DFT results

Compound & Symmetry & Case & Theory & Result & measured \\
\hline
TaCl3 & C2/m & on the r2SCAN+rVV10 structure & RPA & cohesive energy E_coh 4.24 eV atom⁻¹ & - \\
chalcopyrite CdSnP₂ & - & - & r2SCAN+D3 & optical dielectric constant 10.6 & electronic permittivity 10 (chalcopyrite, 300 K, unpolarized, infrared) \\
Bi2ZnB2O7 & Pba2 & on the r2SCAN structure & r2SCAN with independent particles and HSE06's gap & optical dielectric constant 4.16 & - \\
antiferroelectric orthorhombic PbHfO₃ & - & - & PBE+D3 & lattice parameter along the a axis 5.866 Å; lattice constant b 11.761 Å; unit cell dimension c 8.203 Å & a = 5.856, b = 11.729, c = 8.212 Å (100 K, diffraction, on the paper's own axes) \\